Simulation summary

Q: What does PBE give for tetragonal SiS2 in I-42d (-3% uniaxial strain parallel to [100])?
A: The volume per atom is 22.5 Å³/atom.
In the lab, unstrained SiS2 (I-42d) shows a volume of 21.34 Å³/atom (diffraction).

Task: estimate the r²SCAN+rVV10 result for orthorhombic TiZrPb2O6 in Amm2.
Answer: calculated direct band gap 2.672 eV